First-principles data

crystal & space group & case & experiment & functional & result \\
\hline
CsLuSn & P4/nmm & - & - & r2SCAN & formation energy from the elements -0.48 eV atom⁻¹ \\
Na₂LiLuBi₂ & No. 115 & - & - & HSE06 & calculated direct band gap 1.78 eV; calculated energy gap including spin-orbit interaction 1.26 eV \\
Zn₂CoMnO₄ & No. 6 & - & - & r²SCAN+U+rVV10 & density 5.29 g/cm3; energy relative to the most stable decomposition products 29 meV atom⁻¹ \\
SrLaMnN₄ & No. 11 & - & - & r2SCAN & mean atomic volume 15.7 Å^3/atom \\
K₂SnGeF₆ & No. 146 & - & - & HSE06 & calculated VBM–CBM gap 5.37 eV \\
Ca3Mn2Si3O12 & I41/a & - & - & r²SCAN+U & site magnetic moment (max.) 3.38 μB; saturation magnetisation μ_0M_s 0.00 T; lowest energy among non-FM spin configurations, referenced to FM -2 meV per magnetic atom \\
elpasolite Cs2NaScF6 & Fm-3m & - & - & r2SCAN & mean atomic volume 17.2 Å^3/atom \\
Lu2MgBi3 & P63/mcm & - & - & r2SCAN & calculated VBM–CBM gap 0.00 eV \\
RbLaHf2O6 & R3 & no spin & - & r²SCAN+rVV10 & formation energy from the elements -3.56 eV atom⁻¹ \\
double perovskite Sr₂MgMoO₆ & No. 87 & - & - & r2SCAN & density 5.29 g/cm3; energy relative to the most stable decomposition products -36 meV atom⁻¹; cohesive energy per atom 5.70 eV atom⁻¹ \\
NaFePO₅ & No. 2 & - & - & r²SCAN+U & density 3.28 g/cm3; energy relative to the most stable decomposition products 62 meV atom⁻¹ \\
TaBr₄ & No. 12 & - & - & DD-r²SCANH with spin-orbit coupling & calculated VBM–CBM gap 2.49 eV \\
V₂MoO₆F₄ & No. 42 & - & - & r²SCAN+rVV10 & density 3.62 g/cm3; energy relative to the most stable decomposition products 146 meV atom⁻¹; cohesive energy per atom 5.25 eV atom⁻¹; D(E_F) 0.23 per eV per atom \\
Bi₂AlSe₂BrCl₄ & No. 2 & - & - & r²SCAN+rVV10 & formation energy from the elements -1.18 eV atom⁻¹ \\
LiSrCl3 & P63/mmc & - & - & r²SCAN+rVV10 & mean atomic volume 20.9 Å^3/atom \\
BaBiO₂Br & No. 141 & - & - & r²SCAN+rVV10 & mean atomic volume 23.1 Å^3/atom \\
SnNb₃S₆ & No. 182 & - & - & r²SCAN+rVV10 & net spin moment 0.00 Bohr magnetons per atom \\
Cs₂SiSe₃ & No. 12 & - & - & HSEsol & calculated direct band gap 3.22 eV; density 4.04 g/cm3; energy relative to the most stable decomposition products -31 meV atom⁻¹ \\
AsO₂Cl₃ & No. 9 & - & - & r2SCAN & formation energy from the elements -0.58 eV atom⁻¹ \\
Mg2SiS4 & I-42m & - & - & PBE & density 2.03 g/cm3; cohesive energy per atom 3.93 eV atom⁻¹ \\
Rb₆K₃Rh₂O₉ & No. 12 & - & - & r2SCAN & mean atomic volume 20.1 Å^3/atom \\
Ca₃PtI₄ & No. 164 & - & - & r²SCAN+rVV10 & net spin moment 0.00 Bohr magnetons per atom \\
Cs₂Cd₃GeAs₄ & No. 21 & - & - & HSE06 & calculated VBM–CBM gap 0.57 eV \\
ZrBeSi & No. 194 & - & - & PBE & rigidity modulus 117.3 GPa; E 275 GPa \\
RhTe₃ & No. 14 & - & - & r²SCAN+rVV10 & mean atomic volume 25.3 Å^3/atom \\
TlTbS₂ & No. 166 & - & - & r²SCAN+rVV10 & density 6.84 g/cm3; energy relative to the most stable decomposition products -32 meV atom⁻¹ \\
TmHf₃Ni₄ & No. 6 & - & - & r2SCAN & mean atomic volume 16.5 Å^3/atom \\
CrVO(PO₄) & No. 74 & - & - & r²SCAN+rVV10 & site magnetic moment (max.) 2.48 μB; saturation magnetisation μ_0M_s 0.00 T; lowest energy among non-FM spin configurations, referenced to FM -70.2 meV per magnetic atom \\
LaReC₂ & No. 62 & - & - & r2SCAN & density 9.66 g/cm3; cohesive energy per atom 6.75 eV atom⁻¹; D(E_F) 0.37 per eV per atom \\
V2O5 & I213 & - & V2O5 (orthorhombic Pmmn): optical gap 2.11 eV (powder, 300 K, UV-vis diffuse reflectance) & HSE06 & calculated VBM–CBM gap 4.38 eV \\
K2MnO3 & C2/c & - & - & r²SCAN+U & formation energy from the elements -1.82 eV atom⁻¹ \\
LiCr₃O₈ & No. 58 & - & - & r²SCAN+U & calculated VBM–CBM gap 1.96 eV \\